Computed values

DFT (PBEsol) predicts that Zr4C3N [Pm-3m] has a bulk modulus of 245 GPa.
Measurements on NiTe (P63/mmc) find a bulk modulus of 103 GPa. DFT (PBEsol) predicts that NiAs-type NiTe [P63/mmc] has a bulk modulus of 119 GPa.
In experiments on HgTe (F-43m), the bulk modulus is 43.7 GPa (single crystal, 290 K, from measured single-crystal stiffnesses). DFT (PBEsol) gives wurtzite HgTe [P63mc, hexagonal] a bulk modulus of 42 GPa.
In experiments on Na (Im-3m) at ambient pressure, the bulk modulus is 6.8 GPa (experimental value quoted from Kittel's table). DFT (PBEsol) gives bcc Na (at 8 GPa) a bulk modulus of 33 GPa.
DFT (PBEsol) predicts that FeSi-type OsSi [P213, cubic] has a bulk modulus of 234 GPa.
In the lab, Lu (P63/mmc) shows a bulk modulus of 50 GPa. DFT (PBEsol) gives Lu [P63/mmc, hexagonal] a bulk modulus of 50 GPa.
DFT (PBEsol) predicts that MgHgSeTe [R3m] has a bulk modulus of 42 GPa.
DFT (PBEsol) predicts that Co2ZrSi2 [I4/mmm] has a bulk modulus of 200 GPa.
Measurements on ZnTe (zincblende, F-43m) find a bulk modulus of 51 GPa. DFT (PBEsol) gives rock-salt ZnTe a bulk modulus of 65 GPa.
r2SCAN meta-GGA predicts that Ni3Mg2N [R-3m, rhombohedral] has a bulk modulus of 142 GPa.
DFT (PBEsol) predicts that Ca3AsCl3 [Pm-3m, cubic] (on the lattice of Ca3PCl3) has a bulk modulus of 47 GPa.
DFT (PBEsol) predicts that NbHfCN [P3m1, trigonal] has a bulk modulus of 290 GPa.
Experimentally, SrTe (Fm-3m) has a bulk modulus of 40 GPa. DFT (PBEsol) gives rock-salt SrTe [Fm-3m, cubic] a bulk modulus of 36 GPa.
In the lab, InP (F-43m) shows a bulk modulus of 71.1 GPa (zincblende, ultrasonic). DFT (PBEsol) predicts that zinc-blende InP [F-43m] has a bulk modulus of 67 GPa.
When NbAs (tetragonal, I41md) is measured, the bulk modulus is 180 GPa (high-pressure XRD). DFT-LDA gives NbAs [P-6m2, hexagonal] a bulk modulus of 183 GPa.
DFT (PBEsol) gives NaPb3 [Pm-3m] a bulk modulus of 39 GPa.